First-principles data

| compound | symmetry | system | theory | remark | result | lab value |
|---|---|---|---|---|---|---|
| gold (Au) | - | - | PBE+D3(BJ) | - | density of states within about 0.2 eV of the Fermi level 0.285 states/eV per atom; mean Fermi velocity 13.45 10⁵ m/s; shear modulus (Hill average) 25.53 GPa; Young's modulus (Hill average) 72.74 GPa; elastic constant C11 180.0 GPa; elastic constant C12 151.9 GPa | shear modulus 27 GPa, Young's modulus 74.5 GPa (polycrystal, cast), C11 186 GPa (fcc), C12 162 GPa (cubic, 298 K) |
| CeHf | No. 166 | - | PET-OMat-S (machine-learned potential) | - | formation energy 0.17 eV per atom | - |
| ordered PtIn<sub>1.5</sub>Ga<sub>0.5</sub> | No. 115 | +2% uniaxial strain parallel to [100] | MACE-MPA-0 (machine-learned potential) | - | energy relative to the unstrained cell 1.963 meV/atom; uniaxial stress, positive in tension 1.500 GPa | - |
| ordered Hf<sub>0.5</sub>Zr<sub>0.5</sub>O<sub>2</sub> | No. 14 | - | revTPSS | doubtful: it includes the strain energy of another functional's geometry | energy relative to the R-3m structure 11.19 meV/atom | - |
| Fe<sub>2</sub>Co<sub>7</sub>Ni | No. 156 | biaxial ε<sub>∥</sub> = +1.5%, (0001) plane | MEAM (force field) | - | energy relative to the unstrained cell 5.252 meV/atom; mean in-plane stress, positive in tension 4.872 GPa | - |
| ordered Si<sub>0.5</sub>Sn<sub>0.5</sub> | No. 119 | P = 3 GPa | GFN1-xTB (tight binding) | - | volume 18.4 Å³ per atom | - |
| Al<sub>3</sub>AsSb<sub>2</sub> | No. 156 | biaxial ε<sub>∥</sub> = -2%, (10-10) plane | GGA-PBE | - | hole mass (harmonic mean over directions) 0.196 m_e | - |
| CaMnGe<sub>2</sub>O<sub>6</sub> | No. 15 | - | PBE+U | - | net magnetic moment 0.00 μB per atom | - |
| Lu<sub>3</sub>PtNi<sub>3</sub>Cd<sub>8</sub> | No. 225 | - | GGA-PBE | - | lattice constant a 13.28 Å | - |
| InAlBN<sub>3</sub> | No. 164 | fixed GaAlBN<sub>3</sub> cell | rVV10 | - | density of states within about 0.4 eV of the Fermi level 0.135 states/eV per atom | - |
| D03 Fe<sub>3</sub>Ga | - | alternating spin-up and spin-down (110) planes | TPSS | doubtful: it includes the strain energy of another functional's geometry | energy relative to the ferromagnetic start 114.9 meV per Fe atom | - |
| MnFePd | No. 42 | - | GGA-PBE | - | volume 13.0 Å³ per atom | - |
| ordered In<sub>0.5</sub>Al<sub>0.5</sub>Sb | No. 156 | biaxially strained by -1.5% in the (0001) plane, cell otherwise fixed | LDA | - | theoretical smallest direct gap 0.446 eV | - |
| Ga<sub>2</sub>InAsSb<sub>2</sub> | No. 44 | - | PET-OMat-S (machine-learned potential) | - | shear modulus (Hill average) 26.35 GPa; Young's modulus (Hill average) 66.26 GPa; Poisson's ratio (Hill average) 0.257; Vickers hardness (empirical estimate) 3.980 GPa; longitudinal speed of sound in a polycrystal 3.891 km/s; transverse speed of sound in a polycrystal 2.225 km/s | - |
| MoSTe | - | free-standing 2D crystal, biaxially strained in plane by +2% | GGA-PBEsol | - | energy relative to the unstrained cell 9.869 meV/atom; mean in-plane stress, positive in tension 2.556 N/m | - |
| TiMoCoAu | No. 99 | biaxial ε<sub>∥</sub> = -0.8%, (001) plane | GGA-PBE | - | strain normal to the (001) plane 1.022 % | - |
| NbMoN2Br2 | P-6m2 | - | PBE+D3(BJ) | - | formation energy -0.17 eV per atom | - |
| NiSi2 | Fm-3m | +2.4% uniaxial strain along [001] | GFN1-xTB (tight binding) | without LO-TO splitting | highest zone-center phonon frequency 203 cm⁻¹ | - |
| Ag<sub>6</sub>ZnSn | No. 25 | P = 10 GPa | r²SCAN | - | theoretical band gap 0.00 eV | - |
| tantalum nitride (TaN) | No. 109 | biaxial ε<sub>∥</sub> = +1%, (001) plane | SevenNet-0+D3(BJ) (machine-learned potential) | - | energy relative to the unstrained cell 4.520 meV/atom; mean in-plane stress, positive in tension 6.635 GPa | - |
| rutile-type silica | - | P = 4 GPa | r²SCAN | - | theoretical smallest direct gap 6.276 eV | SiO2 (P42/mnm) at ambient pressure: optical gap 8.75 eV (single crystal, 290 K, optical absorption threshold) |
| GeSSe | - | sheet, on the lattice of SnSSe | revPBE | - | lowest optical phonon at the zone centre (negative if imaginary) 55.25 cm⁻¹ | - |
| BaHgF<sub>4</sub> | No. 166 | - | GLLB-SC | - | mean electron effective mass 0.77 electron masses | - |
| 2H-copper scandium oxide | No. 194 | - | GGA-PBE | - | volume 13.0 Å³ per atom | volume 12.79 Å³/atom (250 K, diffraction) |